We ran PET-MAD-S 1.6 (machine-learned potential) on Pd5GeSi4 in P4/mmm and found that its volume is 14.5 Å³/atom. We ran LDA on monoclinic AsSeCl in P2$_1$/m and found that its volume is 22.9 Å³/atom. When orthorhombic Li$_3$Cl$_2$At in Imm2 (ε$_{biax}$ = +1.2% in the (001) plane) is calculated with HSE06, the volume is 25.1 Å³/atom. We ran r²SCAN on monoclinic MgCdVO$_4$ in Cm and found that its volume is 12.3 Å³/atom. When In5Ga2P5As2 in R3m is calculated with PET-MAD-S 1.6 (machine-learned potential), the volume is 24.9 Å³/atom. We ran MACE-MPA-0 (machine-learned potential) on orthorhombic WNbC$_2$ in Pmm2 and found that its volume is 10.9 Å³/atom. When ZrSe5 in Cmcm is calculated with LDA, the volume is 24.9 Å³/atom. When KInO2 in P63/mmc (+1% biaxial strain in the (11-20) plane) is calculated with GGA-PBEsol, the volume is 14.6 Å³/atom. We ran GGA-PBEsol on orthorhombic ZrTiGe$_2$O$_8$ in Immm and found that its volume is 10.5 Å³/atom. When monoclinic CdZn$_2$HgSeTe$_3$ in Cm (ε$_{biax}$ = +2% in the (001) plane) is calculated with LDA, the volume is 29.3 Å³/atom. When rhombohedral Ga$_2$PbBr$_6$ in R3 (ε$_{biax}$ = -4.5% in the (0001) plane) is calculated with HSE06+D3, the volume is 33.1 Å³/atom. We ran rVV10 on monoclinic W$_2$Se$_2$STe in Cm and found that its volume is 22.0 Å³/atom. We ran LDA on tetragonal Li$_2$CdSnTe$_4$ in I$\bar{4}$2m and found that its volume is 30.9 Å³/atom. When cubic AgCuAl$_6$ in Fm$\bar{3}$m is calculated with LDA, the volume is 15.2 Å³/atom. When trigonal SrLuZn$_2$Ga$_2$ in P$\bar{3}$m1 is calculated with r²SCAN, the volume is 21.6 Å³/atom. We ran r²SCAN on cubic RuPd$_3$ in Pm$\bar{3}$m and found that its volume is 14.5 Å³/atom. We ran GGA-PBEsol on rhombohedral Sn$_3$CSi in R3m and found that its volume is 22.8 Å³/atom. We ran PET-OMat-S (machine-learned potential) on trigonal ordered Sn$_{0.375}$Ge$_{0.25}$Si$_{0.375}$ in P3m1 (at p = 1 GPa) and found that its volume is 26.3 Å³/atom. When cubic YGaF$_6$ in Fm$\bar{3}$m is calculated with GGA-PBEsol, the volume is 16.6 Å³/atom. In the lab, unstrained Ag2CO3 (P21/m) shows a volume of 12.57 Å³/atom (diffraction). When monoclinic silver carbonate (ε$_{biax}$ = +0.75% in the (010) plane) is calculated with HSE06, the volume is 13.8 Å³/atom. When BaAuSi3 in I4mm is calculated with OFR2, the volume is 20.2 Å³/atom. We ran HSE06+D3 on rhombohedral ZnPSe$_3$ in R$\bar{3}$ and found that its volume is 23.2 Å³/atom. When ZrZn7 in Fm-3m is calculated with PET-MAD-S 1.6 (machine-learned potential), the volume is 16.1 Å³/atom. We ran GFN1-xTB (tight binding) on tetragonal ordered Ge$_{0.125}$Si$_{0.875}$ in I$\bar{4}$2m (ε$_{biax}$ = +2% in the (001) plane) and found that its volume is 22.8 Å³/atom.